With DFT (r2SCAN), we obtain for Zn4AgAu3 (space group R-3m, rhombohedral) a lattice constant a of 4.449 Å, a lattice constant c of 21.82 Å, a density of 12.79 g/cm³, a mean distance to the nearest neighbour of 2.695 Å and a shortest distance between two atoms of 2.679 Å.
Calculations on chalcopyrite SnZnAs2 (space group I-42d, tetragonal) with DFT (r2SCAN) yield a lattice constant a of 5.873 Å and a lattice constant c of 11.74 Å. Measurements on it find a = 5.851, c = 11.703 Å (experimental value quoted from earlier work).
With DFT (PBEsol), we obtain for CeMnNi4 (space group F-43m) a lattice constant a of 6.845 Å. In the lab, CeMnNi4 (F-43m) shows a = 6.971 Å (cubic MgCu4Sn-type, 17 K, neutron powder diffraction).
With r²SCAN+D3(BJ), we obtain for Cl substituting for S (site 2 of 5) in Nb2W2S5Se3 (space group Pm) (1 in 10) a lattice constant a of 5.723 Å, a lattice constant b of 3.293 Å, a lattice constant c of 12.50 Å, a mean distance from the doped site to its 3 nearest neighbours of 2.510 Å and a change in volume per atom of -0.181 %.
Calculations on PdGdSb2 (space group P4/nmm, tetragonal) with DFT (PBEsol) yield a lattice constant a of 4.387 Å, a lattice constant c of 9.499 Å, a density of 9.213 g/cm³, a mean distance to the nearest neighbour of 2.921 Å and a shortest distance between two atoms of 2.691 Å.
Calculations on Sc substituting for Nb in YNbSi (space group P4/nmm) (1 in 8) with DFT (r2SCAN) yield a lattice constant a of 4.046 Å, a lattice constant c of 7.723 Å, a mean distance from the doped site to its 8 nearest neighbours of 2.858 Å and a change in volume per atom of 1.079 %.
With r²SCAN+rVV10, we obtain for alpha-As2Te3 (space group C2/m) a lattice constant a of 14.64 Å, a lattice constant b of 4.021 Å and a lattice constant c of 9.998 Å. Experiment gives As2Te3 (C2/m) a = 14.4 Å (300 K, on the paper's own axes).
Calculations on InAlAsSb (space group R3m) with DFT (r2SCAN) yield a lattice constant a of 4.348 Å and a lattice constant c of 21.19 Å.